First-principles data

formula & symmetry & experiment & theory & result \\
\hline
trigonal SrOsRhP₂ & P3₂21 & - & PBEsol, Reuss's bound at 300 K & PBEsol-calculated K_Reuss at room temperature 140.8 GPa \\
hexagonal Ba₄CdSn₆ & P-6m2 & - & DFT-PBE & calculated band gap 0.00 eV \\
Ba2Zn3Bi4 & P4mm & - & r²SCAN+rVV10, for the best-conducting or the mean polarisation & energy of the lowest-lying plasmon mode for the most conducting or the mean polarization 11.09 eV \\
orthorhombic sodium tetraiodoindate (NaInI₄) & Pmn2₁ & NaInI4 (P21/c): volume 42.34 Å³/atom (diffraction) & r²SCAN+rVV10 & V/N 41.8 Å³/atom \\
Ba2PtSn & Amm2 & - & DFT (r2SCAN) & heat of formation -0.78 eV/atom \\
triclinic RbAlSi₂Te₆ & P1 & - & r²SCAN+rVV10 & density ρ 4.54 g/cm^3; E_compound − E_competing phases -17 meV/atom; cohesive energy of the solid 3.38 eV/atom \\
Ge2P2S6 & C2/m & - & r²SCAN+rVV10 & magnetization M 0.00 Bohr magnetons per atom \\
orthorhombic PbZn₂PI₃ & Amm2 & - & r²SCAN+rVV10 & V/N 34.0 Å³/atom \\